Computed values

In experiments on MoTe2 (P63/mmc), the electron affinity is 4.14 eV (film, 5.6 nm, UPS valence edge combined with the Tauc gap). DFT-LDA gives a sheet of 3R-MoTe2 (R3m) (1 layer) an E_vac − E_CBM of 3.91 eV. DFT (PBEsol) gives a (11-20)-oriented surface of Cd2Zn3S3Se2 (R3m) (7.9 Å thick film) an E_vac − E_CBM of 3.88 eV. DFT (PBEsol) predicts that a (110)-oriented surface of zinc blende HfC (F-43m) (3.5 Å thick film) has an E_vac − E_CBM of 3.19 eV. HSE06 hybrid DFT gives a sheet of SnGeBi4S8 (C2/m) (1 layer) an E_vac − E_CBM of 5.20 eV. When TiO2 (phase not stated) is measured, the electron affinity is 3.9 eV. rev-vdW-DF2 gives the (100) surface of TiO2(B) (C2/m) (11.8 Å film) an E_vac − E_CBM of 4.99 eV. DFT-LDA gives an atomically thin sheet of CdI2-type HfSe2 (N = 4 layers) an E_vac − E_CBM of 5.39 eV. In experiments on BaTe (cubic, Fm-3m), the electron affinity is 1.43 eV (298 K). DFT (PBE) predicts that a (110)-oriented surface of rock salt BaTe (Fm-3m) (14.7 Å thick film) has an E_vac − E_CBM of 1.74 eV. DFT (PBE) gives a (010)-oriented surface of In4GaAs5 (Imm2) (10.8 Å thick film) an E_vac − E_CBM of 4.30 eV. HSE06@PBE gives the (100) surface of matlockite-type SrFBr (P4/nmm) (6.3 Å film) an E_vac − E_CBM of 1.41 eV. Experiment gives SnTe (cubic, Fm-3m) an electron affinity of 4.5 eV (298 K). DFT-LDA predicts that a (001)-oriented surface of cubic SnTe (16.0 Å thick film) has an E_vac − E_CBM of 4.10 eV. r2SCAN meta-GGA gives an atomically thin sheet of WS2 an E_vac − E_CBM of 3.80 eV. DFT (PBE) predicts that a (11-20)-oriented surface of CdHgSSe (R3m) (4.2 Å thick film) has an E_vac − E_CBM of 3.82 eV. DFT (PBE) gives a (11-20)-oriented surface of InGa4P3As2 (R3m) (8.0 Å thick film) an E_vac − E_CBM of 3.93 eV. Experiment gives AgCl (Fm-3m) an electron affinity of 3 eV. PBE+D3 predicts that the (001) surface of rock-salt AgCl (Fm-3m) (10.9 Å film) has an E_vac − E_CBM of 4.32 eV. When the (10-10) surface of ZnO (P63mc) is measured, the electron affinity is 4.6 eV ((10-10) face). HSE06@PBE gives a (10-10)-oriented surface of ZnO (5.7 Å thick film) an E_vac − E_CBM of 4.42 eV. PBE0@PBE gives the (010) surface of Na2Te (Pnma) (9.6 Å film) an E_vac − E_CBM of 2.09 eV. HSE06 hybrid DFT predicts that a sheet of 3R-MoSSe (R3m) (2 layers) (remark: doubtful) has an E_vac − E_CBM of 4.72 eV. HSE06 hybrid DFT gives an atomically thin sheet of BiSbSeTe2 an E_vac − E_CBM of 4.42 eV. HSE06@PBE predicts that a (010)-oriented surface of K4HfCS6 (Imm2) (5.7 Å thick film) has an E_vac − E_CBM of 1.76 eV. DFT (PBE) predicts that a (110)-oriented surface of AgO4I (I-42m) (14.7 Å thick film) has an E_vac − E_CBM of 6.53 eV. DFT (PBE) predicts that a (11-20)-oriented surface of InGaPSb (P3m1) (4.2 Å thick film) has an E_vac − E_CBM of 3.83 eV. DFT-LDA gives a (10-10)-oriented surface of Cu2GaAlO4 (P-3m1) (5.0 Å thick film) an E_vac − E_CBM of 4.31 eV. PBE+D3(BJ) predicts that a sheet of InS (C2/m) (3 layers) has an E_vac − E_CBM of 3.99 eV. r2SCAN meta-GGA predicts that the (11-20) surface of InBPSb (P3m1) (7.8 Å film) has an E_vac − E_CBM of 3.90 eV. HSE06 hybrid DFT predicts that a (100)-oriented surface of In2AlSb3 (I-4m2) (9.1 Å thick film) has an E_vac − E_CBM of 3.68 eV. DFT (PBEsol) gives a (11-20)-oriented surface of BaSrPI (R3m) (6.9 Å thick film) an E_vac − E_CBM of 2.34 eV. HSE06 hybrid DFT gives a (11-20)-oriented surface of Ga2NAs (P3m1) (9.0 Å thick film) an E_vac − E_CBM of 4.03 eV. r²SCAN+rVV10 predicts that a (110)-oriented surface of chalcopyrite MgSiAs2 (8.4 Å thick film) has an E_vac − E_CBM of 4.30 eV. When GeSe (Pnma) is measured, the electron affinity is 4.27 eV (ionisation energy less the band gap). rev-vdW-DF2 gives an atomically thin sheet of orthorhombic GeSe (N = 4 layers) an E_vac − E_CBM of 3.89 eV. DFT (PBEsol) predicts that the (11-20) surface of AlBN2 (R3m) (7.1 Å film) has an E_vac − E_CBM of 2.88 eV. HSE06 hybrid DFT gives a (11-20)-oriented surface of Cd3SSeTe (P3m1) (6.5 Å thick film) an E_vac − E_CBM of 3.64 eV. DFT-LDA predicts that a (100)-oriented surface of Hg4ZnTe5 (I-4m2) (7.0 Å thick film) has an E_vac − E_CBM of 4.28 eV.